Simulation summary

formula; symmetry; system; method; remark; mean atomic volume [Å³ per atom]; experimental value
Pt2 V1 W1; C2/m; -; HSE06; -; 14.5; -
RaAg2Cl6; Immm; -; HSEsol; doubtful: it relaxed to a cell whose proportions differ from the given one's by over 8%; 26.9; -
β-elemental tin; I4₁/amd; (110) plane strained biaxially by +2%; PET-OMAD-S (machine-learned potential); -; 27.4; unstrained Sn (I41/amd): volume 27.06 Å³/atom (298 K, diffraction)
Mg3 Y2 Zr1; P4/mmm; -; mBEEF; -; 25.4; -